With PBEsol, we obtain for O2Sn [#137] a lowest zone-center optical phonon frequency (negative if imaginary) of -30.46 cm⁻¹.
With HSEsol, we obtain for zinc-blende GaP [F-43m] a computed minimum vertical band gap of 2.800 eV. When GaP (F-43m) is measured, the smallest direct gap is 2.9 eV (sphalerite).
Calculations on Al2O3 [#148] (-3% biaxial strain in the (0001) plane) with mBJ yield a m_e* of 0.44 m_0.
With r2SCAN+D4, we obtain for AlGaP2 [#160] (+1.2% biaxial strain in the (0001) plane) a strain energy E_s of 3.702 meV per atom and a direction-averaged in-plane stress σ_ip (positive for tension) of 2.402 GPa.
Calculations on NbO4Ti [#119] (-0.8% uniaxial strain along [110]) with PBEsol yield a density of states N(E) averaged over approximately E_F ± 0.2 eV of 0.631 states/eV per atom, a spin polarization P close to the Fermi level of 53.61 %, a largest local magnetic moment (spin contribution) of 0.354 Bohr magnetons, a strain energy E_s of 0.319 meV per atom and a longitudinal stress in uniaxial tension (+) or compression (−) of -0.990 GPa.
With revPBE, we obtain for Al2GaN4Sc [#6] (+1.5% biaxial strain in the (010) plane) a computed band gap E_g of 3.11 eV.
With PET-OMAD-S (machine-learned potential), we obtain for AsO10PSb2 [#5] (-1.5% uniaxial strain along [001]) a strain energy E_s of 1.987 meV per atom and a longitudinal stress in uniaxial tension (+) or compression (−) of -3.262 GPa.
With rev-vdW-DF2, we obtain for W3MoS8 [Imm2] (-3% uniaxial strain along [100]) a computed band gap E_g of 0.83 eV. As measured, Mo0.25W0.75S2 (alloy, P63/mmc) has a band gap of 2.27 eV (1 layer, 300 K, scanning tunnelling spectroscopy).